DFT results

We ran r²SCAN+D3(BJ) on In₅Ga₃Se₅S₃ (space group Pm) ((001) biaxial strain, ε = +3%) and found that its CBM effective mass is 0.12 m_e.
When TaTe2 (space group P63/mmc) is calculated with rev-vdW-DF2, the softest optical mode frequency at q = 0 (negative if unstable) is 15.13 cm^-1.
We ran DFT (PBE) on VMoC₂ (space group P4/mmm) (keeping the VNbC₂ lattice) and found that its stiffness matrix element C13 is 125.0 GPa, its stiffness matrix element C33 is 536.4 GPa, its stiffness matrix element C44 is 147.2 GPa, its Poisson's ratio ν_H in the Hill approximation is 0.231, its longitudinal sound velocity v_l (polycrystalline) is 8.356 km/s and its polycrystalline transverse sound velocity is 4.940 km/s.
When Sc₃InN₄ (space group R3̄m) is calculated with CHGNet 0.3.0 (machine-learned potential), the V/N is 11.9 A^3/atom.
We ran MACE-MPA-0 (machine-learned potential) on FeCoPdNi (space group Pmmm) (uniaxially strained by -2% along [100]) and found that its V/N is 12.5 A^3/atom.
We ran PBE0@PBE on a 2D sheet of GeSnSe₄ and found that its ionization potential is 6.69 eV.
When calcite-type VBO₃ ((0001) biaxial strain, ε = +2.4%) is calculated with DFT (PBEsol), the magnetic moment per atom is 0.40 μ_B/atom. Measurements on unstrained VBO3 (R-3c) find a saturation moment per atom of 0.362 μB (single crystal, static magnetisation).
We ran DFT (PBE) on Sm2Mn4Pt3Al5 (space group Cmcm) and found that its V/N is 17.3 A^3/atom.
When a 2D sheet of BAs is calculated with PET-OMat-S+D3(BJ) (machine-learned potential), the softest optical mode frequency at q = 0 (negative if unstable) is 169.2 cm^-1.
We ran PET-OMat-S (machine-learned potential) on CrMoO₆ (space group Pmm2) and found that its softest optical mode frequency at q = 0 (negative if unstable) is -399.6 cm^-1.
We ran DFT (PBEsol) on TiSiO₄ (space group P4̄2₁m) and found that its CBM effective mass is 2.08 m_e.
We ran PET-OMat-S (machine-learned potential) on NdCoB₂ (space group Pmn2₁) and found that its polycrystalline shear modulus in the Voigt-Reuss-Hill approximation is 46.45 GPa and its VRH-averaged elastic modulus E is 123.7 GPa.
We ran DFT (LDA) on TcNBr (space group P6̄m2) and found that its formation energy per atom is 0.14 eV per atom.
We ran DFT (PBEsol) on matlockite-type BaFBr (space group P4/nmm) and found that its V/N is 24.7 A^3/atom. Measurements on BaFBr (P4/nmm) find a volume of 25.20 Å³/atom (diffraction).
When RuIr (space group P4/mmm) is calculated with DFT (PBE), the V/N is 14.1 A^3/atom.
We ran rev-vdW-DF2 on FeNbTe₄ (space group P2/m) and found that its formation energy per atom is -0.19 eV per atom.
When Ca₂Br₃Cl (space group Pm) is calculated with HSE06@PBE, the calculated E_g^dir is 5.954 eV.
When Mn₃NiC (space group P4/mmm) is calculated with DFT (PBEsol) (remark: doubtful), the V/N is 10.5 A^3/atom.
When TiNbO₄ (space group Imm2) is calculated with DFT (PBE), the V/N is 18.5 A^3/atom.
We ran SevenNet-l3i5 (machine-learned potential) on MnCoS (space group F4̄3m) and found that its V/N is 13.4 A^3/atom.
When Hf₂Zr₄CO₅ (space group P3m1) (keeping the Hf₂Zr₄CN₅ lattice) is calculated with DFT (PBEsol), the mean distance to the closest neighbouring atom is 2.247 Å and the average of the 6 shortest interatomic distances from the O site is 2.286 Å.
We ran PBE0 on tetragonal WO₃ (space group P4/ncc) and found that its calculated band-gap energy is 3.02 eV. Experimentally, WO3 (P21/c) has a band gap of 2.76 eV.
We ran DFT (PBEsol) on CdMgGa₄O₈ (space group F4̄3m) ((001) biaxial strain, ε = -1%) and found that its V/N is 10.9 A^3/atom.
We ran PET-OMat-S (machine-learned potential) on Lu3Sc5S (space group P-62m) and found that its stiffness matrix element C44 is 38.05 GPa, its Poisson's ratio ν_H in the Hill approximation is 0.265, its longitudinal sound velocity v_l (polycrystalline) is 3.880 km/s, its polycrystalline transverse sound velocity is 2.193 km/s and its θ_D from elastic constants is 251.4 K.
When MnTi2SnO6 (space group R3) (+1.5% biaxial strain in the (0001) plane, other dimensions held) is calculated with DFT (PBEsol), the mean distance to the closest neighbouring atom is 1.973 Å, the shortest Sn–X distance (X in the first shell) is 2.393 Å and the longest Sn bond length in the first coordination shell is 2.502 Å.
When Ga₂AlN₃ (space group P3m1) (biaxially strained by +1.5% in the (0001) plane, cell otherwise fixed) is calculated with SevenNet-l3i5+D3(BJ) (machine-learned potential), the strain-induced change in total energy is 7.203 meV atom⁻¹ and the mean in-plane stress (negative in compression) is 6.666 GPa.
When Si₂GeO₆ (space group C222) ((100) biaxial strain, ε = -1.5%) is calculated with DFT (PBEsol), the V/N is 14.6 A^3/atom.
When MnSe₂ (space group Pa3̄) (ferromagnetic (001) planes stacked antiferromagnetically) is calculated with DFT (PBE), the density of electronic states g(E) within roughly 0.4 eV on either side of the Fermi level is 0.722 states/eV per atom, the highest spin moment of any atom is 2.030 μB and the energy referenced to the solution from a ferromagnetic initial guess is -49.44 meV per Mn atom. When MnSe2 (pyrite, Pa-3) is measured, the ordered moment is 5 μB (for Mn).
When Ni₂InGe (space group Fm3̄m) is calculated with DFT (PBEsol), the formation energy per atom is -0.10 eV per atom.
When FeIrPt2 (space group Fm-3m) is calculated with SevenNet-0 (machine-learned potential), the softest optical mode frequency at q = 0 (negative if unstable) is 108.2 cm^-1.
We ran DFT (PBEsol) on SrPbTi₂O₆ (space group Amm2) ((001) biaxial strain, ε = -2%) and found that its V/N is 12.4 A^3/atom.
When MgAl₃B₈ (space group Pmmm) is calculated with PET-MAD-S 1.6 (machine-learned potential), the polycrystalline shear modulus in the Voigt-Reuss-Hill approximation is 125.4 GPa and the VRH-averaged elastic modulus E is 305.2 GPa.